First-principles data

According to BEEF-vdW, a neutral Y_Ge center (site 2 of 3) in Y2Cu3GaGe4 (P-4m2) (pure-element reservoirs, 30-atom supercell) (remark: doubtful: it includes the strain energy of another functional's geometry) has an E_form of 1.4 eV.
At the PBEsol level, Pu2Rh2In (P4/mbm) shows a density of states within about 0.2 eV of the Fermi energy of 2.713 states/eV per atom, a spin polarization near the Fermi level of 82.66 % and a largest local magnetic moment (spin contribution) of 4.570 Bohr magnetons.
At the r2SCAN+SOC level, a Cd_In center in Ca2Au3InAl4 (P-4m2) (1/4 substitution) shows a density of states within about 0.4 eV of the Fermi energy of 0.391 states/eV per atom.
According to LDA, Cd2HgO3 (Imm2) has a volume per atom of 16 Å³/atom.
At the PBEsol level, the (10-10) surface of Ti3Ir2Zn3 (P-62m) (6.0 Å film) shows a work function of 4.2 eV.
According to vdW-DF3-opt1, a Te_Se center (2-fold site) in Ga5P3Se3 (Pm) (1/9 substitution) (remark: doubtful) has a calculated largest gap near E_F of 0.260 eV.
At the r2SCAN+D3(BJ) level, a sheet of InTe (R-3m) (2 layers) shows a cleavage energy of 0.2 J m⁻².
According to HSE06, a P_As center in Sc4AsTe3 (Cmmm) (1/4 substitution) has a density of states within about 0.4 eV of the Fermi energy of 0.420 states/eV per atom.
According to optPBE-vdW, a neutral Ga vacancy (next to 3 As and 1 Sb) in Ga4PAs2Sb (Pm) (32-atom cell, from the pure elements) (remark: doubtful: it includes the strain energy of another functional's geometry) has an E_form of 1.5 eV.
At the r2SCAN level, a SrPdMnGe2(1 0 0) slab (I-4m2) (t_film = 8.5 Å) shows a work function of 3.9 eV.
At the r2SCAN level, the (110) surface of SrAg2Te2 (C2/c) (9.7 Å film) shows an electron affinity χ of 3.3 eV.
At the r2SCAN level, VGe2 (I4/mmm) shows a volume per atom of 14 Å³/atom.
According to r2SCAN, Cs2RbCrF6 (Fm-3m) has an E_f of -3.2 eV per atom.
At the HISS level, a neutral V_Cl center in a sheet of AlOCl (cell size N_atoms = 24) shows a calculated energy gap between occupied and unoccupied states of 2.804 eV, a M_tot per cell of 1 Bohr magnetons and a largest local magnetic moment (spin contribution) of 0.142 Bohr magnetons.
At the HSE06 level, Mg3IrCu (Cmcm) shows a calculated band-gap energy of 0.0 eV.
At the r2SCAN level, Ti5Ge3 (P63/mcm) shows a density of states within about 0.4 eV of the Fermi energy of 0.670 states/eV per atom.
According to PBEsol, Mg2ZnTe3 (Cc) has a volume per atom of 31 Å³/atom.
According to PBEsol, MgCd2HgTe4 (I-4) has an electron band mass of 0.06 m_0.
According to r2SCAN, a neutral V_Ag center in BaAg2ZnF8 (P-1) (cell size N_atoms = 36) has a density of states within about 0.4 eV of the Fermi energy of 0.346 states/eV per atom.
According to PBEsol, Ca2Mg3Y (P4/mmm) has a density of states within about 0.2 eV of the Fermi energy of 1.036 states/eV per atom.
According to PET-MAD-S 1.6 (machine-learned potential), a Cu4Zn4Al(1 0 0) slab (I4/mmm) (t_film = 7.8 Å) has an E_surf of 1.4 J m⁻².
At the optB88-vdW level, an Au_Ni center in MgTiNi4 (F-43m) (1/16 substitution) (remark: doubtful: it includes the strain energy of another functional's geometry) shows a substitutional energy of 0.5 eV.
At the HISS level, a neutral V_Ta center in ZrTaIr6 (P4/mmm) (cell size N_atoms = 32) shows a density of states within about 0.4 eV of the Fermi energy of 0.483 states/eV per atom.
At the HSE06 level, CePdAl3 (I4mm) (remark: doubtful: the average over energy may be far from the value at the Fermi level itself, and can even change the other way) shows a density of states within about 0.4 eV of the Fermi energy of 0.794 states/eV per atom.
At the r2SCAN level, a Pb2SeTe(1 0 0) slab (Pmmn) (t_film = 13.3 Å) shows a calculated smallest direct gap of 0.963 eV. When bulk PbSe0.5Te0.5 (alloy, Fm-3m) is measured, the band gap is 0.3 eV (300 K, optical gap).
At the HSE06 level, BaHfSn2O7 (C2) shows a calculated band-gap energy of 4.0 eV.
According to HSE06, a Zr_Ti center (site 4 of 4) in HfTi7N8 (C2/m) (1/21 substitution) (remark: doubtful: the cells may differ in a second way, such as a distortion that only some of them made, so their differences needn't come from the stated change) has a density of states within about 0.4 eV of the Fermi energy of 0.289 states/eV per atom.
At the r2SCAN level, the (10-10) surface of Mg3ZrCu4 (R-3m) (5.1 Å film) shows an average nearest-neighbor distance of 2.588 angstrom and a smallest interatomic separation of 2.456 angstrom.
At the LDA level, a RbO2F2(1 0 0) slab (C2/m) (t_film = 13.3 Å) (remark: doubtful: it includes the strain energy of another functional's geometry) shows an E_surf of -0.1 J m⁻².
According to vdW-DF, Sr4Pt2Cd6Al5Ga3 (Fmm2) (remark: doubtful: it includes the strain energy of another functional's geometry) has a mixing energy relative to Sr2PtCd3Ga4 and Sr2PtCd3Al4 in the P-4m2 structure of -6.865 meV/atom.
At the SevenNet-0 (machine-learned potential) level, Cs2CuMnI6 (I4/mmm) shows a volume per atom of 43 Å³/atom.
According to LDA, a SrAgCrTe3(0 1 0) slab (P21/m) (t_film = 8.4 Å) has a net magnetic moment μ of 0.5 μB per atom.